First-principles data

compound  symmetry  case  theory  average volume per atom [Å³/atom]  experimental value
Ag3TaS3Te  R3m  -  PBEsol  27.2  -
Pt5Pd3Fe  Imm2, no. 44  no spin  PBEsol  14.3  -
BiNb2O6  C2/m, no. 12  -  r2SCAN  14.3  -
Zn3CdMg3O7  R3m, no. 160  -  SevenNet-0 (machine-learned potential)  13.0  -
OsO2F4  P61, no. 169  +0.5% biaxial strain in the (0001) plane  LDA  11.8  -
WSeS  C2/m, no. 12  -  HSE06+D3  19.1  -
GaInSc3N5  Imm2, no. 44  -1.5% biaxial strain in the (001) plane  r2SCAN  11.1  -
Ga4AlNP4  P1, no. 1  -2.4% biaxial strain in the (001) plane  HSE06  17.5  -
C10H8N6  P21, no. 4  at 0.5 GPa  LDA  9.3  C10H8N6 (P21) at ambient pressure: volume = 10.59 Å³/atom (172 K, diffraction)
InFe2Y2  Cmmm, no. 65  -  r2SCAN+rVV10  20.5  -
Al2ZnTa  P4/mmm, no. 123  -  HSE12s  15.4  -
BiAl2Rb2AsH2  Pm, no. 6  -0.8% uniaxial strain along [010]  HSE06  26.0  -
Rh3IrZr2  R-3m, no. 166  -  PET-OMat-S (machine-learned potential)  16.7  -
Al5Ni2Ti  P2/m, no. 10  -  EAM (force field)  15.4  -
rock-salt KS  -  -  PET-OMat-S (machine-learned potential)  34.4  -
VTaSi  P-62m, no. 189  -  PBEsol  14.3  -
Sc2CuGe3  P-6m2  -  r2SCAN  17.3  -
AlBNSb  P3m1  -  r2SCAN  15.0  -
C10H4Br2N4S4  P21/c, no. 14  at 1 GPa  r2SCAN+D3(BJ)  14.0  C10H4Br2N4S4 (P21/c) at ambient pressure: volume = 15.41 Å³/atom (296 K, diffraction)
WC  P4/nmm  -  rVV10  10.8  WC (P-6m2): volume = 10.38 Å³/atom (diffraction)
NiFe3  Immm, no. 71  -  SOGGA  11.0  -
MnCu2AgSe4  P1, no. 1  -  PBEsol  21.0  -
Mo2Ag3Co3  Amm2  -  EAM (force field)  14.9  -
NpCo2Ge2  I4/mmm  -  PBEsol  15.2  -